Simulation summary

crystal & space group & case & theory & result & experiment \\
\hline
β-TaNO & P21/c & S substituting for N, 1 in 8 & PBEsol & calculated largest energy gap near the Fermi level 1.673 eV; calculated HOMO-LUMO gap 0.000 eV & undoped TaNO (P21/c): optical gap = 2.4 eV (at an unstated temperature, by diffuse reflectance) \\
CdZnSn2O6 (cadmium zinc tin oxide) & #146 & - & LDA & calculated largest energy gap near the Fermi level 1.209 eV; calculated HOMO-LUMO gap 1.209 eV & - \\
wurtzite gallium phosphide & #186 & cadmium incorporated on the gallium sublattice, doped at 1 in 18, biaxially strained by -0.75% in the (0001) plane & PBEsol & calculated largest energy gap near the Fermi level 1.194 eV; calculated HOMO-LUMO gap 0.000 eV & GaP (P63mc): band gap = 2.19 eV (nanostructure, film, 10 K, photoluminescence excitation) \\
Hg5In2Te8 & I-4m2 & Ga substituting for Hg (site 1 of 2), 1 in 10 & r²SCAN & calculated largest energy gap near the Fermi level 0.391 eV; calculated HOMO-LUMO gap 0.000 eV & undoped Hg5In2Te8 (sphalerite superlattice): band gap = 0.7 eV (298 K) \\
LiAgTa2O6 & R3 & Sb substituting for Ta (site 1 of 2), 1 in 8 & HSE06+D3(BJ) & calculated largest energy gap near the Fermi level 3.536 eV; calculated HOMO-LUMO gap 3.536 eV & - \\
ScGaN2 & R-3m & - & PBEsol & calculated largest energy gap near the Fermi level 1.368 eV; calculated HOMO-LUMO gap 1.368 eV & - \\
MgZnSiO4 & Imma & B substituting for Si, 1 in 8 & LDA & calculated largest energy gap near the Fermi level 2.978 eV; calculated HOMO-LUMO gap 0.000 eV & - \\
ordered Sc0.875In0.125N & #12 & - & HSE03 & calculated largest energy gap near the Fermi level 1.316 eV; calculated HOMO-LUMO gap 1.316 eV & - \\
ordered GaAs0.75P0.25 & #215 & germanium incorporated on the gallium sublattice, sublattice concentration 1/16 & PBE & calculated largest energy gap near the Fermi level 0.249 eV; calculated HOMO-LUMO gap 0.000 eV & GaAs0.75P0.25 (alloy, F-43m): band gap = 1.72 eV (film, photoluminescence) \\
FeSi-type RuSi & P213 & - & PBE & calculated largest energy gap near the Fermi level 0.221 eV; calculated HOMO-LUMO gap 0.221 eV & band gap = 0.26 eV (electrical transport) \\
CdZnIn4O8 & F-43m & neutral In vacancy, 28-atom cell & HSE06 & calculated largest energy gap near the Fermi level 0.875 eV; calculated HOMO-LUMO gap 0.000 eV; net spin magnetic moment per cell 3 μ_B; highest spin magnetic moment among all atomic sites 0.501 μ_B & - \\
Ba2ZrSnO6 (barium zirconium tin oxide) & #225 & - & HSE03 & calculated largest energy gap near the Fermi level 5.591 eV; calculated HOMO-LUMO gap 5.591 eV & BaZr0.5Sn0.5O3 (alloy, Pm-3m): band gap = 4.2 eV (UV-vis diffuse reflectance at room temperature) \\
K2NiF4-type Rb2MgF4 & - & gold incorporated on the magnesium sublattice, sublattice concentration 1/5 & HSE06@PBE & calculated largest energy gap near the Fermi level 2.564 eV; calculated HOMO-LUMO gap 2.464 eV; net spin magnetic moment per cell 1 μ_B; highest spin magnetic moment among all atomic sites 0.620 μ_B & - \\
Ba3HfTi2O9 & Cmm2 & P substituting for O (next to 2 Hf), 1 in 18 & BLYP & calculated largest energy gap near the Fermi level 1.184 eV; calculated HOMO-LUMO gap 0.197 eV & - \\
β-potassium carbonate & #15 & boron incorporated on the carbon sublattice, with 8.33% boron & HSEsol & calculated largest energy gap near the Fermi level 4.103 eV; calculated HOMO-LUMO gap 1.563 eV; net spin magnetic moment per cell 1 μ_B; highest spin magnetic moment among all atomic sites 0.230 μ_B & - \\
2H epsilon-gallium selenide & - & - & PBEsol+D3 & calculated largest energy gap near the Fermi level 0.707 eV; calculated HOMO-LUMO gap 0.707 eV & band gap = 1.95 eV (epsilon (2H) layered polytype, optical absorption) \\